We ran r2SCAN meta-GGA on Ta3V3N10 (Amm2) (+0.5% biaxial strain in the (001) plane) and found that its volume is 12 Å³/atom.
When Ba₂Mg₅Si₃ (P4mm, tetragonal) is calculated with WC, the volume is 25 Å³/atom.
We ran r2SCAN meta-GGA on PbSnCd₂Se₄ (R3m, rhombohedral) and found that its volume is 26 Å³/atom.
We ran r2SCAN meta-GGA on RePd₅ (Cmmm, orthorhombic) (biaxially strained by -1.2% in the (001) plane) and found that its volume is 15 Å³/atom.
When Pt₅Ag (P4/mmm, tetragonal) is calculated with MACE-MPA-0 (machine-learned potential), the volume is 16 Å³/atom.
When CH₇N₇O₄ (Pc, monoclinic) (biaxially strained by -0.75% in the (001) plane) is calculated with r²SCAN+D3(BJ), the volume is 9 Å³/atom. In experiments on unstrained CH7N7O4 (Pc), the volume is 9.59 Å³/atom (293 K, diffraction).
We ran DFT (PBEsol) on AlAsO₄ (aluminum arsenate) (C222₁, orthorhombic) (biaxially strained by -1% in the (001) plane) and found that its volume is 15 Å³/atom. In the lab, unstrained AlAsO4 (P3121) shows a volume of 13.63 Å³/atom (293 K, diffraction).
When Sn₂Sb₂Te₃S₂ (Cm, monoclinic) (biaxially strained by -3% in the (100) plane) is calculated with DFT-LDA, the volume is 28 Å³/atom.
We ran BEEF-vdW on Mg₈Pt₄Pd₂ZnCu (P2/m, monoclinic) and found that its volume is 16 Å³/atom.
We ran PET-OMat-S+D3(BJ) (machine-learned potential) on SO₄ (C2/c, monoclinic) and found that its volume is 17 Å³/atom. In experiments on SO4 (F-43m), the volume is 17.67 Å³/atom (diffraction).
We ran DFT (PBEsol) on ordered Al₀.₅Ga₀.₅N (P3m1, trigonal) (P3m1 site ordering, fraction of unlike pairs = 12%) and found that its volume is 11 Å³/atom.
We ran DFT (PBEsol) on ordered Sn₀.₂₅Ge₀.₇₅ (R3m, rhombohedral) (under an applied pressure of 0.5 GPa) and found that its volume is 25 Å³/atom.
When InGa₂Al₃As₆ (P3m1, trigonal) (under uniaxial strain of +1.6% in the [11-20] direction) is calculated with r2SCAN meta-GGA, the volume is 24 Å³/atom.
We ran PBE0 on Al4GeSb2Se (I-42m) and found that its volume is 26 Å³/atom.
We ran PET-MAD-S 1.6 (machine-learned potential) on SrMgSi (Pnma, orthorhombic) (under uniaxial strain of -2% in the [100] direction) and found that its volume is 25 Å³/atom.
When Y₂CoNi₄Ge₃ (P-4m2, tetragonal) is calculated with r2SCAN meta-GGA, the volume is 15 Å³/atom.
We ran HISS+SOC on B2 ruthenium aluminide (Pm-3m, cubic) (biaxially strained by -1.6% in the (110) plane) and found that its volume is 13 Å³/atom. When unstrained RuAl (Pm-3m) is measured, the volume is 13.39 Å³/atom (diffraction).
We ran r²SCAN+rVV10 on CaCo₂As₂ (I4/mmm, tetragonal) and found that its volume is 16 Å³/atom.
We ran DFT-LDA on CdI2-type hafnium diselenide and found that its volume is 23 Å³/atom.
When Rb₂LiAsF₆ (Fm-3m, cubic) is calculated with r2SCAN meta-GGA, the volume is 15 Å³/atom.
We ran PET-OMat-S (machine-learned potential) on Fe₂Cu₄Al₅In₃ (C2, monoclinic) and found that its volume is 16 Å³/atom.
When ScSb3Se4TeS (Pm) (at 3 GPa) is calculated with MACE-MPA-0+D3(BJ) (machine-learned potential), the volume is 25 Å³/atom.
We ran r2SCAN meta-GGA on Zr₄In₂AlGa (Cmmm, orthorhombic) (biaxially strained by +2% in the (001) plane) and found that its volume is 21 Å³/atom.
We ran SevenNet-l3i5 (machine-learned potential) on EuLiTeF (P4/nmm, tetragonal) and found that its volume is 22 Å³/atom.
When orthorhombic perovskite strontium molybdate(IV) (Imma, orthorhombic) is calculated with r2SCAN meta-GGA, the volume is 13 Å³/atom.
When NaFeO3 (R-3) is calculated with HSE06 hybrid DFT, the volume is 11 Å³/atom.
When Sc₆TeO₁₂ (R-3, rhombohedral) (under an applied pressure of 8 GPa) is calculated with HSE06 hybrid DFT, the volume is 11 Å³/atom.
We ran DFT (PBEsol) on HfAu5Zn4 (P4/mmm) and found that its volume is 16 Å³/atom.
We ran PET-OMat-S (machine-learned potential) on Mn₂FePt₂CoAl₂ (P-4m2, tetragonal) and found that its volume is 13 Å³/atom.
When Zn₃Hg₂S₄Se (I-4m2, tetragonal) is calculated with DFT (PBEsol), the volume is 22 Å³/atom.
When ZrHf₂S (Cmcm, orthorhombic) is calculated with vdW-DF-cx, the volume is 19 Å³/atom.
We ran r2SCAN meta-GGA on V₃GaC (Pm-3m, cubic) and found that its volume is 13 Å³/atom.